{"compound": "Hf4SnSb7", "space_group": "Pm", "method": "DFT-r2SCAN", "ΔE_f [eV/atom]": -0.45}
{"compound": "La3NiGa3Sn2", "space_group": "P-62m, no. 189", "method": "DFT-r2SCAN", "ΔE_f [eV/atom]": -0.66}
{"compound": "TlYSnBr6", "space_group": "P-31c, no. 163", "method": "r2SCAN+rVV10", "ΔE_f [eV/atom]": -1.42}
{"compound": "Y5Sc", "space_group": "P-62m, no. 189", "method": "DFT-r2SCAN", "ΔE_f [eV/atom]": 0.02}
{"compound": "RbTlFe2Br8", "space_group": "P-1", "method": "r2SCAN+U+rVV10", "ΔE_f [eV/atom]": -0.93}
{"compound": "K4Tb3ErSe8", "space_group": "R-3m, no. 166", "method": "r2SCAN+rVV10", "ΔE_f [eV/atom]": -2.06}
{"compound": "Sc5Mg2RuIr2", "space_group": "P4/mbm, no. 127", "method": "DFT-r2SCAN", "ΔE_f [eV/atom]": -0.55}
{"compound": "CsKNbSe2S", "space_group": "C2/m", "method": "r2SCAN+rVV10", "ΔE_f [eV/atom]": -1.35}
{"compound": "PbFCl-type EuOCl", "space_group": "P4/nmm", "method": "DFT-r2SCAN", "ΔE_f [eV/atom]": -2.89, "expt.": "formation enthalpy -903.4 kJ/mol (solution calorimetry in 1.000 N HCl)"}
{"compound": "Sr2NpVO6", "space_group": "P2_1/c, no. 14", "method": "r2SCAN+U", "ΔE_f [eV/atom]": -3.14}
{"compound": "CsYMnSe3", "space_group": "Cmcm, no. 63", "method": "r2SCAN+rVV10", "ΔE_f [eV/atom]": -1.70}
{"compound": "AgGeO3", "space_group": "Pmma, no. 51", "method": "r2SCAN+rVV10", "ΔE_f [eV/atom]": -1.07}
{"compound": "TaRhCuGa", "space_group": "F-43m", "method": "DFT-r2SCAN", "ΔE_f [eV/atom]": -0.35}
{"compound": "Rh8Zn5B4", "space_group": "Cmmm, no. 65", "method": "DFT-r2SCAN", "ΔE_f [eV/atom]": -0.47}
{"compound": "Ba2Sr3Ag4", "space_group": "P2_1/c, no. 14", "method": "DFT-r2SCAN", "ΔE_f [eV/atom]": -0.25}
{"compound": "Hf2Co6B", "space_group": "P4/mmm", "method": "DFT-r2SCAN", "ΔE_f [eV/atom]": -0.23}
{"compound": "Mg2Pd5Zn5", "space_group": "C2/m, no. 12", "method": "DFT-r2SCAN", "ΔE_f [eV/atom]": -0.50}
{"compound": "Y2MnNi2", "space_group": "Immm, no. 71", "method": "DFT-r2SCAN", "ΔE_f [eV/atom]": -0.30}
{"compound": "Cs2NaNpF6", "space_group": "Fm-3m, no. 225", "method": "DFT-r2SCAN", "ΔE_f [eV/atom]": -3.40}
{"compound": "CuMg2(PO4)2", "space_group": "P-1", "method": "r2SCAN+U", "ΔE_f [eV/atom]": -2.56}
{"compound": "NaCa4AgSn2", "space_group": "R-3m, no. 166", "method": "DFT-r2SCAN", "ΔE_f [eV/atom]": -0.59}
{"compound": "SrCuF6", "space_group": "R-3m, no. 166", "method": "DFT-r2SCAN", "ΔE_f [eV/atom]": -2.43}
{"compound": "BaBiO3 (barium bismuthate)", "space_group": "Imma, no. 74", "method": "DFT-r2SCAN", "ΔE_f [eV/atom]": -1.98}
{"compound": "CrPt9Sb2", "space_group": "P4/mmm", "method": "DFT-r2SCAN", "ΔE_f [eV/atom]": -0.21}
{"compound": "SrMnPdGe2", "space_group": "I-4m2, no. 119", "method": "DFT-r2SCAN", "ΔE_f [eV/atom]": -0.62}
{"compound": "Ba2(CN2)BrCl", "space_group": "Cm, no. 8", "method": "r2SCAN+rVV10", "ΔE_f [eV/atom]": -1.77}
{"compound": "Ag3RhCl2F6", "space_group": "C2/m, no. 12", "method": "DFT-r2SCAN", "ΔE_f [eV/atom]": -1.31}
{"compound": "CaMg7Cu5", "space_group": "Imm2, no. 44", "method": "DFT-r2SCAN", "ΔE_f [eV/atom]": -0.07}
{"compound": "NaIn2CrCl6", "space_group": "P2_1/c, no. 14", "method": "r2SCAN+U+rVV10", "ΔE_f [eV/atom]": -1.36}
{"compound": "CaPdAl3", "space_group": "I4mm, no. 107", "method": "DFT-r2SCAN", "ΔE_f [eV/atom]": -0.58}
{"compound": "Zr3RhAu2Zn3", "space_group": "P-62m", "method": "DFT-r2SCAN", "ΔE_f [eV/atom]": -0.56}
{"compound": "Ba3Au", "space_group": "Pnma, no. 62", "method": "DFT-r2SCAN", "ΔE_f [eV/atom]": -0.43}